Calculated properties

When CaMnBi2 (P4/nmm) is calculated with PBEsol (remark: not the ground state), the cell parameter a is 4.508 angstrom, the c lattice constant is 10.16 angstrom, the ρ is 8.251 g cm⁻³, the mean nearest-neighbor separation is 3.013 angstrom and the min. internuclear distance is 2.770 angstrom. When it is measured, a = 4.498, c = 11.069 Å (295 K, neutron powder diffraction).